DFT results

r2SCAN+D3 predicts that defect chalcopyrite HgGa2S4 has an average volume per atom of 22.4 A^3/atom. Experimentally, it has a volume of 22.21 Å³/atom (diffraction).